Simulation summary

Crystal	Space group	Case	Functional	Remark	Result	measured
hexagonal AlCNbTi	P6_3mc, No. 186	-	DFT-PBEsol	-	bulk modulus B 169 GPa	AlCNbTi (alloy, P63/mmc): bulk modulus 183 GPa (synchrotron XRD in diamond anvil cell)
cubic Ag2Br6Ru	Fm-3m, No. 225	-	LAK	not the ground state	net magnetization 0.22 μB per atom	-
BaCa8AsP5	P1	-	DFT-HSE06	-	computed band gap 2.11 eV	-
tetragonal Al3As2N	I-4m2, No. 119	uniaxially strained by +0.75% along [110]	DFT-PBEsol	-	cell volume per atom 17.7 Å³ per atom	-
LuVO4	Cmcm	-	optB86b-vdW	doubtful: it includes the strain energy of another functional's geometry	enthalpy of formation -3.12 eV atom⁻¹	-
Y2RuNi3	R-3m	-	revTPSS	-	average DOS within approximately ±0.2 eV of the Fermi level 0.863 states/eV per atom	-
tetragonal AgLu2Pd	P4/mmm, No. 123	uniaxially strained by +1.5% along [110]	WC	-	computed band gap 0.00 eV	-
scheelite O4SrW	I4_1/a, No. 88	-	DFT-PBEsol	-	wavenumber of the lowest-lying optical phonon at the Brillouin zone centre (negative if imaginary) 68.77 cm^-1; mean electronic dielectric constant ε∞ 3.625; directionally averaged long-wavelength refractive index 1.904; ne − no 0.015	refractive index 1.8807 (scheelite, single crystal, at 632.8 nm, along c, minimum deviation prism)
SnSi5	Cmc21	-	GFN1-xTB (tight binding)	without LO-TO splitting	highest phonon wavenumber at q = 0 (without LO–TO splitting) 505 cm^-1	-
GeSiC2	R3m	+1% uniaxial strain along [0001]	PET-OMAD-S (machine-learned potential)	-	direction-averaged lattice contribution to the thermal conductivity at 300 K 171.8 W/(m·K); in-plane (⊥ c) lattice thermal conductivity at 300 K 197.4 W/(m·K); lattice thermal conductivity in the c direction at 300 K 120.8 W/(m·K); Tr(κL)/3 at 300 K with zero isotopic mass variance 225.1 W/(m·K)	-
cubic GaInScY	F-43m, No. 216	-	DFT-PBEsol	-	wavenumber of the lowest-lying optical phonon at the Brillouin zone centre (negative if imaginary) 137.6 cm^-1	-
tetragonal Al4RhZn	I4_1/amd, No. 141	-	DFT-r2SCAN	-	ρ_calc 4.508 g/cm³; mean distance to the closest neighbouring atom 2.521 Å; cell parameter a 5.894 Å; c-axis lattice parameter 11.71 Å; ⟨dNN⟩ (Rh site, 8-fold coordination) 2.508 Å	-
tetragonal AgCaSi3	I4mm, No. 107	-	DFT-PBEsol	-	enthalpy of formation -0.23 eV atom⁻¹	-
tetragonal Cu2S4SnZn	I-4, No. 82	uniaxially strained by -1.5% along [001]	B1WC	-	computed min. direct gap 1.196 eV	-
rhombohedral Ba2O6PbSn	R3, No. 146	-	DFT-r2SCAN	-	highest Γ-point phonon frequency of the simulation cell 585.4 cm^-1; energy of mixing ΔE_mix (reference states: BaSnO3 and BaPbO3, both in space group R-3) 1.612 meV/atom	-
Zn5S4Te	P3m1	-2% uniaxial strain along [1-100]	DFT-r2SCAN	-	wavenumber of the lowest-lying optical phonon at the Brillouin zone centre (negative if imaginary) 22.98 cm^-1	-